With DFT-LDA, we obtain for B2 NiAl [Pm-3m] (on the lattice of RuAl) a magnetic moment of 0.00 Bohr magnetons per atom.
Calculations on marcasite-type OsSb2 with GLLB-SC yield a calculated direct band gap of 0.956 eV.
Calculations on ilmenite CdO3Sn [R-3] (-1.5% [0001] uniaxial strain) with DFT-LDA yield a lattice constant a of 5.470 Å, a c-axis length of 14.57 Å, a density of 7.367 g/cm³, an average nearest-neighbor distance ⟨d_NN⟩ of 2.075 Å, a minimum distance from Sn to its nearest neighbors of 2.045 Å and a longest Sn–neighbour distance in the first coordination sphere of 2.108 Å. When unstrained CdO3Sn (ilmenite, R-3) is measured, a = 5.453, c = 14.96 Å (298 K). When unstrained CdO3Sn (perovskite type, Pnma) is measured, the density is 7.615 g/cm³ (X-ray cell volume).
Calculations on zinc-blende SZn [F-43m] with DFT (PBE) yield a mean atomic volume of 20.2 Å³/atom. When SZn (F-43m) is measured, the volume is 20.51 Å³/atom (diffraction).